According to DFT (PBEsol), Mg4SnSiO8 in P3m1 (uniaxially strained by +1% along [0001]) has a static dielectric constant ε_0 of 11.1.
According to SevenNet-l3i5+D3(BJ) (machine-learned potential), Mg2PI in R3m (with the lattice vectors of Mg2PBr) has an elastic stiffness c44 of 5.80 GPa.
As measured, PbSnO3 (Fd-3m) has a band gap of 2.8 eV (powder, UV-vis diffuse reflectance). According to HSE03, cubic perovskite lead metastannate in Pm-3m has a computed E_g^dir of 3.950 eV.
Measurements on MgTiO3 (geikielite, rhombohedral, R-3) find a formation enthalpy of -1573 kJ/mol (298 K). According to revPBE, magnesium titanate in C2/m (remark: doubtful: it includes the strain energy of another functional's geometry) has a formation enthalpy of -2.75 eV/atom.
According to PBE+D3(BJ), Re4S3Se5 in P3m1 has a DOS within ~0.4 eV of E_F of 0.677 states/eV per atom.
According to DFT (PBEsol), Hf3ZrN2 in Amm2 (+2.4% strain along the [001] axis, no transverse cell relaxation) has an avg. NN distance r_NN of 2.231 Å, a shortest Hf–X distance (X in the first shell) of 2.216 Å and a maximum first-shell Hf–neighbour separation r_max of 2.267 Å.
According to PBE+D3(BJ), W2Mo2SeTe7 in Pm ((001) in-plane biaxial strain of +1%) has a DOS within ~0.4 eV of E_F of 0.333 states/eV per atom, a total energy per atom referenced to zero strain of 2.270 meV/atom and an average in-plane stress (σ_xx + σ_yy)/2 (tensile > 0) of 1.480 GPa.
According to DFT (PBEsol), BaCa2Ti3O9 in Cmmm has a m_h* (harmonic average over directions) of 1.121 m_e.
According to DFT (LDA), CrMnCuGa in P4mm (12 GPa) has a net magnetization of 0.00 μ_B/atom.
According to rSCAN, Zn3Ge2 in P4/mbm (16 GPa) has a DOS within ~0.2 eV of E_F of 0.301 states/eV per atom.
According to optB88-vdW, TlGaSeTe in R3m (sheared by +3.6% between the [1-100] and [0001] axes) (remark: doubtful: it includes the strain energy of another functional's geometry) has a total energy per atom referenced to zero strain of 2.098 meV/atom.
Experiment gives Mn2AlB2 (Cmmm) an ordered moment of 0.71 μB (for Mn, 1.6 K, neutron powder diffraction). According to DFT (LDA), manganese aluminum boride MAB phase (AFM stacking of FM (001) layers) has a DOS within ~0.4 eV of E_F of 0.564 states/eV per atom and a maximum site-projected spin moment of 0.622 Bohr magnetons.
According to PW91, TaNb3N4 in R-3m has a DOS within ~0.2 eV of E_F of 0.460 states/eV per atom.
According to hybrid DFT (HSE06), a nanosheet of HfSSe (remark: doubtful) has an E_vac − E_VBM of 6.17 eV.
At the PET-OMat-S (machine-learned potential) level, Cd2SnSiO6 in R3 ((10-10) in-plane biaxial strain of -1.2%) shows a total energy per atom referenced to zero strain of 2.544 meV/atom and an average in-plane stress (σ_xx + σ_yy)/2 (tensile > 0) of -2.807 GPa.
In the lab, Bi4Se3 (R-3m) shows a volume of 30.08 Å³/atom (diffraction). According to DFT (PBEsol), Bi4Se3 in R-3m has an atomic volume of 29.6 Å3/atom.